When a (11-20)-oriented w-BN surface (12.8 Å slab) is calculated with r2SCAN, the calculated min. direct gap is 4.898 eV. Experiment gives BN (hexagonal (h-BN), P63/mmc) a smallest direct gap of 6.45 eV (film, doped, 300 K, photocurrent excitation spectroscopy).